Computed values

[rSCAN] InAl3O6 [Pm]: m_h* (harmonic average over directions) = 2.985 m_e
[DFT (PBEsol)] TiGeSi [F222]: formation energy per atom = -0.57 eV/atom
[SCAN] CuNaTe2Zn [P-4m2, tetragonal]: volume per atom = 25.3 Å³ per atom
[optB86b-vdW] HfZr5N6 [P2/m]: mean density of states in a window of roughly ±0.4 eV centred on E_F = 0.317 states/eV per atom
[PBE+D3] F2GeN2Si [Cmmm, orthorhombic]: calculated direct band gap = 1.725 eV
[r2SCAN+rVV10] trigonal Se [P3221, trigonal]: volume per atom = 26.9 Å³ per atom [lab value: volume 27.26 Å³/atom (diffraction)]
[r2SCAN+rVV10] HfOTe [P-6m2], on the lattice of PtOTe (remark: doubtful: a control may not isolate what it is meant to, or may not be quite as described): average distance from each atom to its closest neighbor = 2.404 Å, Hf-site bond length averaged over the 6 nearest neighbours = 2.555 Å
[revPBE] CaCu3Zn2 [Cmmm, orthorhombic]: calculated energy gap = 0.00 eV
[optB88-vdW] BrRb [Pm-3m, cubic], -1% biaxial strain in the (001) plane: volume per atom = 34.4 Å³ per atom [lab value: unstrained BrRb (Fm-3m): volume 40.65 Å³/atom (diffraction)]
[PET-OMat-S (machine-learned potential)] CN5Nb5Ti [P4mm, tetragonal]: K_0 = 279 GPa
[PBE+D3] rutile-type O2Si, at 8 GPa: one-third of the trace of the high-frequency dielectric tensor = 3.416 [lab value: O2Si (amorphous) at ambient pressure: electronic permittivity 2.25]
[DFT (PBEsol)] BiCuPdSn [P3m1, trigonal]: mean density of states in a window of roughly ±0.2 eV centred on E_F = 0.382 states/eV per atom, mean carrier speed at the Fermi energy = 9.506 10⁵ m/s